Simulation summary

Calculations on Zr4BTe4 [C2/m] with HSE yield a mean density of states in a window of roughly ±0.2 eV centred on E$_F$ of 0.245 states/eV per atom.
With HSE, we obtain for a (010)-oriented film of ordered InP$_{0.4}$Sb$_{0.6}$ (slab thickness of about 9 Å, indexed in the ordered cell, In atoms nearest the surface replaced with Ga) (remark: doubtful) a mean density of states in a window of roughly ±0.2 eV centred on E$_F$ of 0.415 states/eV per atom.
With HSE, we obtain for S$_\text{O}$ (next to 1 Ge and 2 Zr) in orthorhombic Ge1 O8 Ti1 Zr2 [Cmmm] (1 out of 32) a lattice parameter a of 6.649 angstrom, a length of lattice vector b of 6.667 angstrom, a c lattice constant of 6.237 angstrom, a mean dopant-site bond length (CN = 3) of 2.319 angstrom and a relative change in mean atomic volume of 2.242 %.
Calculations on Al$_\text{Ga}$ (site 3 of 3) in tetragonal Ca2 Cu3 Ga4 Zn1 [P$\bar{4}$m2] (1 out of 16) with r²SCAN (remark: doubtful: the cells may differ in a second way, such as a distortion that only some of them made, so their differences needn't come from the stated change) yield a mean density of states in a window of roughly ±0.4 eV centred on E$_F$ of 0.391 states/eV per atom.
With r²SCAN, we obtain for the (11$\bar{2}$0) rhombohedral Ca1 Ga1 Rh1 Sr1 surface [R3m] (thickness t = 8.5 Å) a WF of 3.01 eV.
Calculations on Cd$_\text{In}$ (next to 4 Sb) in monoclinic Al2 As1 In2 Sb3 [Pm] (1 out of 8) with optB88-vdW yield a computed largest energy gap near the Fermi level of 0.235 eV and a computed energy separation between the highest filled and lowest empty states of 0.000 eV.
Calculations on Ta4Nb2Si2C7P [Pm] (close pair) with HISS (remark: doubtful: it includes the strain energy of another functional's geometry) yield an energy of the pair relative to the two isolated defects of -4.058 eV.
With GGA-PBEsol, we obtain for neutral v$_\text{F}$ in tetragonal F4 Fr5 H1 [I4/m] (30-atom simulation cell) a total spin moment m$_s$ of the cell of 1 Bohr magnetons and a maximum local spin moment of 0.020 Bohr magnetons.
Calculations on orthorhombic Al6 Co1 Rh2 Ru3 [Immm] with GGA-PBEsol yield a ΔH$_f$ of -0.81 eV per atom.
With LDA, we obtain for a neutral In vacancy (site 4 of 4) in In4S3Se3 [Cm] (30-atom cell, from the pure elements) (remark: doubtful: it includes the strain energy of another functional's geometry) a formation energy of 3.58 eV.
With HSEsol, we obtain for tetragonal Cu4 Ge1 P3 Sr2 [P$\bar{4}$m2] a mean density of states in a window of roughly ±0.4 eV centred on E$_F$ of 0.236 states/eV per atom.
With B1WC, we obtain for orthorhombic Mg2 Pb2 Se2 Sn1 Te3 [Imm2] a computed E$_{gap}$ of 1.23 eV.
With r²SCAN+SOC, we obtain for neutral v$_\text{Cu}$ (next to 4 Au and 8 Cu) in orthorhombic Au1 Cu4 [Immm] (35-atom simulation cell) a mean density of states in a window of roughly ±0.4 eV centred on E$_F$ of 0.287 states/eV per atom.
With GGA-PBEsol, we obtain for the (110) surface of Sc2AsSb [P4/mmm] (8.4 Å film) (remark: doubtful) a WF of 4.25 eV.
Calculations on a nanosheet of monoclinic In2 S1 Se2 [C2/m] (number of layers: 1) with r²SCAN+rVV10 yield a cleavage energy E$_{cl}$ of 0.26 J/m².
As measured, ZnMoO4 (P2/c) has an optical gap of 3.17 eV (at an unstated temperature, by optical absorption, on a powder of microcrystals). With BEEF-vdW, we obtain for Cl substituting for O (site 3 of 5) in ZnMoO4 [C2/m] (1 in 16) (remark: doubtful) a computed largest energy gap near the Fermi level of 2.231 eV.